Computed values

Crystal & Space group & System & Theory & Remark & Result & experiment \\
\hline
Ag₂Nb₂N₃F₃ & #5 & - & SevenNet-0 (machine-learned potential) & - & ΔH_f -1.13 eV/atom & - \\
Mg2Pb & - & (110) film, about 10 Å thick, with Si for the outermost Pb & r2SCAN & doubtful: the gap is so narrow that the bands may be crossed or inverted & theoretical minimum direct band gap 0.132 eV & - \\
Cd4HgS5 & R3m & (11-20) surface, 6.3 Å film & LDA & - & ionization potential (IP) 5.97 eV & - \\
HfSnSi₂O₈ & #119 & silicon-site boron (B_{Si}) (site 1 of 2), on 1 of 6 sublattice sites & PBEsol & - & total spin magnetic moment of the cell 1 μB; maximum local spin moment 0.157 μB & - \\
MnNiCl₂I₂ & #8 & nanosheet, 1-layer & rev-vdW-DF2 & - & cleavage energy 0.24 J m-2 & - \\
HfSiC₂(112̄0) slab & #160 & film 9.9 angstroms in thickness & MACE-MPA-0+D3(BJ) (machine-learned potential) & - & surface formation energy 1.16 J m-2 & - \\
Zn₂SeTe(112̄0) slab & #156 & film 4.2 angstroms in thickness & PBEsol+D3(BJ) & doubtful: it includes the strain energy of another functional's geometry & surface formation energy 0.48 J m-2 & - \\
AlBNAs & #1 & neutral aluminum vacancy (V_{Al}), 36-atom supercell, referenced to the pure elements & PBEsol & - & formation enthalpy -0.41 eV & - \\
Ta2NbN3 & P-62c & neutral Ta-on-Nb antisite, 36-atom cell, from the pure elements & MACE-MPA-0 (machine-learned potential) & - & formation enthalpy -0.16 eV & - \\
tetragonal WO3 & P4/ncc & (100) surface, 10.5 Å film & vdW-DF-cx & - & ionization potential (IP) 8.31 eV & - \\
LaAu & #63 & - & revPBE & - & ΔH_f -0.79 eV/atom & - \\
Ga₅P₂As₃(100) slab & #44 & film 7.9 angstroms in thickness & HSE06@PBE & - & theoretical minimum direct band gap 1.692 eV & bulk GaAs0.6P0.4 (alloy, F-43m): band gap 1.91 eV (300 K) \\